Calculated properties

crystal, space group, system, lab value, functional, cell volume per atom [A^3/atom]
NbRu4Al3, Pmmm, -, -, PBEsol, 14
LaAgSi, I41md, +2.4% biaxial strain in the (001) plane, -, HSE06, 25
cubic InZr3, Pm-3n, -, InZr3 (Pm-3m): volume = 22.18 Å³/atom (diffraction), LDA, 21
trigonal Ga5InP3Sb3, P3m1, -, -, PBEsol, 25